β-Sn₃N₄
functional: HSE03
computed minimum direct energy gap: 0.952 eV
experimental value: Sn3N4 (γ, spinel, Fd-3m): band gap 1.55 eV

SnSSe (space group Cm), sheet, 1 layer
functional: hybrid DFT (HSE06)
computed minimum direct energy gap: 1.654 eV

ordered Mg₀.₂₅Zn₀.₇₅O (space group P3m1), (112̄0) surface plane, 6.5 Å slab
functional: HSE06@PBE
computed minimum direct energy gap: 3.569 eV
experimental value: Mg0.25Zn0.75O (alloy, P63mc): band gap 3.83 eV (film, optical absorption)

WSSe (space group Imm2), ultrathin sheet, layer number N = 1
functional: DFT-LDA
computed minimum direct energy gap: 1.727 eV
experimental value: WSSe (alloy, P63/mmc): optical gap 1.77 eV (1 layer, micro-photoluminescence peak)

AgSbSeTe (space group P3m1), (112̄0) surface plane, 8.5 Å slab
functional: HSE06@PBE
computed minimum direct energy gap: 1.531 eV

Sr₃GaN₃ (space group P6₃/m), (0001) surface plane, 13.4 Å slab
functional: DFT (PBE)
computed minimum direct energy gap: 0.841 eV

rhombohedral GeTe, (112̄0) surface plane, 8.3 Å slab
functional: SCAN
computed minimum direct energy gap: 0.695 eV

MgGeO2 (space group Pnma)
functional: DFT (r2SCAN)
computed minimum direct energy gap: 1.431 eV

PbO (space group P4/nmm), ultrathin sheet, thickness of 4 layers
functional: DFT-LDA
computed minimum direct energy gap: 1.903 eV
experimental value: bulk PbO (P4/nmm): smallest direct gap 2.84 eV (300 K, optical absorption)

GeC5 (space group P3m1), (11-20) surface, 5.5 Å film
functional: DFT (r2SCAN)
remark: doubtful: the gap is so narrow that the bands may be crossed or inverted
computed minimum direct energy gap: 0.208 eV

ordered Cd₀.₅Mg₀.₅Te (space group P3m1), (112̄0) surface plane, 4.6 Å slab
functional: DFT (r2SCAN)
computed minimum direct energy gap: 2.983 eV

theta-Al2O3 (space group C2/m), (001) surface, 5.5 Å film
functional: DFT (PBE)
computed minimum direct energy gap: 2.989 eV
experimental value: bulk Al2O3 (α (sapphire), R-3c): band gap 8.8 eV

CdZn4S5 (space group R3m)
functional: B3LYP+D4
computed minimum direct energy gap: 3.080 eV
experimental value: CdZn4S5 (alloy, F-43m): band gap 3.25 eV (film, 190 nm, optical absorption)

InGaSeTe (space group Cm), ultrathin sheet, thickness of 3 layers
functional: HSE06@PBE
computed minimum direct energy gap: 1.609 eV

PbSe (space group Cmcm), ultrathin sheet, thickness of 2 layers
functional: HSE06@PBE
computed minimum direct energy gap: 1.554 eV
experimental value: bulk PbSe (rocksalt, Fm-3m): smallest direct gap 0.29 eV (300 K)

alpha-LiGaO2 (space group R-3m)
functional: r2SCAN+D3(BJ)
computed minimum direct energy gap: 5.373 eV
experimental value: LiGaO2 (Pna21): band gap 5.6 eV (powder, optical band gap)

Na3As-type Rb₃Sb, (0001) surface plane, 5.6 Å slab
functional: revPBE+D3(BJ)
computed minimum direct energy gap: 0.563 eV
experimental value: bulk Rb3Sb (β, Fm-3m): band gap 1.0 eV

CdSe, (10-10) film, about 8 Å thick, with Te for the outermost Se
functional: hybrid DFT (HSE06)
computed minimum direct energy gap: 1.760 eV

InGaSSe (space group R3m)
functional: r2SCAN+rVV10
computed minimum direct energy gap: 0.939 eV

SiO₂ (space group I4₁/amd)
functional: HSE06@PBE
computed minimum direct energy gap: 9.163 eV
experimental value: SiO2 (P42/mnm): optical gap 8.75 eV (single crystal, 290 K, optical absorption threshold)

zincblende CdO, (110) surface plane, 9.0 Å slab
functional: HSE06+D3(BJ)
computed minimum direct energy gap: 1.603 eV
experimental value: bulk CdO (Fm-3m): smallest direct gap 2.28 eV

NaCl, (001) film, about 14 Å thick, with K for the outermost Na
functional: HSE06@PBE
computed minimum direct energy gap: 5.858 eV

Pb₄S₂SeTe (space group C2/m), (100) surface plane, 14.1 Å slab
functional: DFT (PBE)
computed minimum direct energy gap: 1.366 eV

ordered Si₀.₅Ge₀.₅ (space group C2/m), (001) surface plane, d_slab = 10.2 Å, hydrogen termination
functional: GLLB-SC
computed minimum direct energy gap: 2.087 eV